{"compound": "aluminum antimonide", "space_group": "F4̄3m, no. 216", "method": "HSEsol", "calculated band gap [eV]": 1.8, "measured": "band gap = 1.62 eV (300 K)"}
{"compound": "spinel cadmium indium selenide", "system": "under uniaxial strain of +2.4% in the [111] direction, other dimensions fixed", "method": "PBE", "calculated band gap [eV]": 0.0, "measured": "unstrained CdIn2Se4 (phase not stated): band gap = 1.55 eV (298 K)"}
{"compound": "MoSTe", "space_group": "R3m, no. 160", "system": "uniaxial [11̄00] strain of +2%", "method": "GW (G0W0 from PBE)", "calculated band gap [eV]": 0.7}
{"compound": "Hg₂STe", "space_group": "P4̄m2, no. 115", "system": "+1% biaxial strain parallel to (001)", "method": "HSE06+D3(BJ)", "calculated band gap [eV]": 0.0}
{"compound": "Hf₂N₂O", "space_group": "P2/c, no. 13", "method": "HSE06@PBE", "calculated band gap [eV]": 3.3}
{"compound": "Sc₆Y₂CN", "space_group": "Fm3̄m, no. 225", "system": "constrained to the Sc₆In₂CN lattice", "method": "PBE", "calculated band gap [eV]": 0.0}
{"compound": "Ag₃LiS₂", "space_group": "Ibam, no. 72", "system": "under uniaxial strain of +1.5% in the [100] direction, other dimensions fixed", "method": "vdW-DF", "calculated band gap [eV]": 1.9}
{"compound": "rhombohedral perovskite potassium niobate", "system": "uniaxial [112̄0] strain of -1%", "method": "HSE06@PBE", "calculated band gap [eV]": 3.8}
{"compound": "silica", "space_group": "P6₂22, no. 180", "method": "AM05", "calculated band gap [eV]": 5.7, "measured": "SiO2 (amorphous): band gap = 8.9 eV (approximate)"}
{"compound": "zinc hexafluorostannate", "space_group": "Pm, no. 6", "method": "PBE0@PBE", "calculated band gap [eV]": 4.7}
{"compound": "Sc₂LuAlO₆", "space_group": "P6̄m2, no. 187", "system": "under an applied pressure of 1.5 GPa", "method": "r²SCAN0", "calculated band gap [eV]": 6.4}
{"compound": "3R-MoS2", "space_group": "R3m", "method": "GW (G0W0 from PBE)", "calculated band gap [eV]": 1.1}
{"compound": "BaMgHfZrO₆", "space_group": "Pmmm, no. 47", "method": "PBEsol", "calculated band gap [eV]": 2.0}
{"compound": "KZn₂BO₃Cl₂", "space_group": "R32, no. 155", "system": "-1.6% biaxial strain parallel to (0001)", "method": "HSE06@PBE", "calculated band gap [eV]": 5.6, "measured": "unstrained KZn2BO3Cl2 (R32): optical gap = 6.39 eV (UV absorption)"}
{"compound": "Pb₂HfZrO₆", "space_group": "P4/mmm, no. 123", "system": "under an applied pressure of 6 GPa", "method": "PBEsol", "calculated band gap [eV]": 2.4}
{"compound": "Mo5Si3", "space_group": "P63/mcm", "method": "RPBE", "calculated band gap [eV]": 0.0, "measured": "Mo5Si3 (I4/mcm): band gap = 0 eV (metallic, no gap)"}